First-principles data

Crystal  Symmetry  Case  Functional  Remark  Result  experiment
C5FeO5  C2/c, #15  -  rVV10  -  volume 15.2 Å³ per atom  volume = 16.01 Å³/atom (diffraction)
CrNi9Sc2  P4/mmm, #123  -  r2SCAN meta-GGA  -  formation energy -0.23 eV per atom  -
BeCd3Mg2Se6  P3m1, #156  -  DFT (PBEsol)  -  calculated band gap 0.98 eV  -
AgAs3Ge2  Imm2, #44  -  r2SCAN meta-GGA  -  density 5.523 g/cm³; mean distance to the nearest neighbour 2.450 Å; lattice constant a 4.011 Å; lattice constant b 12.11 Å; lattice constant c 5.915 Å; mean distance from the Ag site to its 4 nearest neighbours 2.559 Å  -
BaAlAsPO8  P3m1  -  PET-OMAD-S (machine-learned potential)  -  volume 14.3 Å³ per atom  -
Sc5In4Ge  P4/mmm  -  DFT-LDA  -  calculated band gap 0.00 eV  -
CoCu2O3  Pmmn, #59  -  DFT (PBEsol)  doubtful  reflectance at 589 nm 37.58 %; refractive index at 589 nm 2.152; extinction coefficient at 589 nm 1.964; refractive index at 193 nm 1.810; extinction coefficient at 193 nm 1.236  -
GeS4Sn3  P2/c, #13  -  DFT (PBEsol)  -  volume 22.7 Å³ per atom  -
Al5As5GaSb  Pmm2, #25  -  HSE06 hybrid DFT  doubtful  hole mass (harmonic mean over directions) 0.274 m_e  -
Ni4Pt  I4/m, #87  (001) in-plane biaxial strain of +2.4%  DFT (PBEsol)  -  density of states within about 0.2 eV of the Fermi level 1.550 states/eV per atom; spin polarisation near the Fermi level -73.60 %; largest spin moment on one atom 0.639 μB; magnetocrystalline anisotropy (positive for an easy axis) -0.320 meV/atom; magnetocrystalline anisotropy per volume (positive for an easy axis) -4.437 MJ/m³; orbital moment of the most magnetic element 0.029 μB  -
Li2NbSe4V  P-6m2, #187  -  PET-OMat-S (machine-learned potential)  without LO-TO splitting  highest zone-center phonon 323 cm⁻¹  -
GeS7Se3Sn4  P3m1, #156  -  r²SCAN+rVV10  -  electron effective mass 0.50 electron masses  -